{"compound": "Y4Te3Se3S", "space_group": "C2", "method": "HSE06", "remark": "doubtful: it includes the strain energy of another functional's geometry", "ΔE_mix vs. C2/m Y₄Te₃S₄ and C2/m Y₄Te₃Se₄ [meV atom⁻¹]": 6.372}
{"compound": "Pb2SiGe3", "space_group": "Cm", "method": "r2SCAN", "D(E) averaged from about 0.2 eV below to about 0.2 eV above EF [states/eV per atom]": 0.082}
{"compound": "In2Al2AsSb3", "space_group": "R3m", "method": "PET-MAD-S 1.6 (machine-learned potential)", "c44 [GPa]": 20.70, "ν (Hill average)": 0.292, "hardness (Vickers, empirical estimate) [GPa]": 3.580, "longitudinal acoustic velocity (polycrystalline average) [km s⁻¹]": 4.046, "polycrystalline shear wave velocity [km s⁻¹]": 2.193, "θD from the mean sound velocity [K]": 233.2}
{"compound": "Rb₂PbBrI₃", "space_group": "Immm", "method": "r²SCAN+SOC", "hole effective mass (harmonic mean over directions) [m_e]": 0.271}
{"compound": "InGa₂N₃", "space_group": "P3m1", "method": "PBEsol+D3(BJ)", "atomic volume [Å³ per atom]": 12.7}
{"compound": "φ-AgIn₂", "system": "-2% equibiaxial strain in (001)", "method": "PBEsol", "atomic volume [Å³ per atom]": 21.3, "measured": "unstrained AgIn2 (I4/mcm): volume = 22.17 Å³/atom (diffraction)"}
{"compound": "FrK₄Br₅", "space_group": "Immm", "system": "under uniaxial strain of +1.2% in the [010] direction", "method": "PBEsol", "elastic strain energy [meV atom⁻¹]": 0.494, "uniaxial stress σ (positive in tension) [GPa]": 0.341}
{"compound": "Y4CS2", "space_group": "Cmmm", "method": "HSE06", "atomic volume [Å³ per atom]": 22.5}